DFT results

Within r²SCAN+rVV10 with independent particles and HSE06's gap, InZn2AgTe4 (I-42m, no. 121) (gap: HSE06, wavelength: 589, thickness: 500) is found to have a polarization anisotropy of the absorption onset of 0.11 eV, an absorption coefficient at 589 nm of 4.83 per μm, a theoretical maximum solar cell efficiency for a film 500 nm thick of 29.0 % and a high-frequency dielectric constant ε_∞ in the independent-particle approximation of 8.20.
Measurements on HfSiO4 (phase not stated) find an electronic permittivity of 3.8. HfSiO4 (I41/amd) (gap: HSE06, wavelength: 266, thickness: 500) was studied in r²SCAN with independent particles and HSE06's gap, where its polarization anisotropy of the absorption onset equals 0.00 eV, its absorption coefficient at 266 nm equals 0.00 per μm, its theoretical maximum solar cell efficiency for a film 500 nm thick equals 0.0 %, its high-frequency dielectric constant ε_∞ in the independent-particle approximation equals 3.46 and its ν_d equals 62.3.
In experiments on GeO2 (P42/mnm), the electronic permittivity is 4.4 (along c). rutile GeO2 (P42/mnm) (gap: G0W0, wavelength: 589, thickness: 500) was studied in r²SCAN with independent particles and G0W0's gap, where its polarization anisotropy of the absorption onset equals 0.88 eV, its absorption coefficient at 589 nm equals 0.00 per μm, its theoretical maximum solar cell efficiency for a film 500 nm thick equals 0.0 %, its high-frequency dielectric constant ε_∞ in the independent-particle approximation equals 3.52 and its ν_d equals 63.6.
Within r²SCAN+U with independent particles and HSE06's gap, V2SrO5 (Pmmn, no. 59) (gap: HSE06, wavelength: 589, thickness: 500) is found to have a polarization anisotropy of the absorption onset of 0.46 eV, an absorption coefficient at 589 nm of 0.00 per μm, a theoretical maximum solar cell efficiency for a film 500 nm thick of 1.9 %, a high-frequency dielectric constant ε_∞ in the independent-particle approximation of 3.91 and a ν_d of 24.2.
Al4SiC4 (Pnma, no. 62) (gap: HSE06, wavelength: 589, thickness: 500) was studied in r²SCAN with independent particles and HSE06's gap, where its polarization anisotropy of the absorption onset equals 0.24 eV, its absorption coefficient at 589 nm equals 0.00 per μm, its theoretical maximum solar cell efficiency for a film 500 nm thick equals 3.0 % and its high-frequency dielectric constant ε_∞ in the independent-particle approximation equals 6.75.
Within r²SCAN with independent particles and HSE06's gap, WTiY2O8 (C2, no. 5) (gap: HSE06, wavelength: 589, thickness: 500) is found to have a polarization anisotropy of the absorption onset of 0.05 eV, an absorption coefficient at 589 nm of 0.00 per μm, a theoretical maximum solar cell efficiency for a film 500 nm thick of 0.0 %, a high-frequency dielectric constant ε_∞ in the independent-particle approximation of 4.49 and a ν_d of 30.9.
Within r²SCAN with independent particles and G0W0's gap, AlInO3 (P6_3/mmc, no. 194) (gap: G0W0, wavelength: 589, thickness: 500) is found to have a polarization anisotropy of the absorption onset of 0.66 eV, an absorption coefficient at 589 nm of 0.00 per μm, a theoretical maximum solar cell efficiency for a film 500 nm thick of 0.0 %, a high-frequency dielectric constant ε_∞ in the independent-particle approximation of 3.25 and a ν_d of 57.4.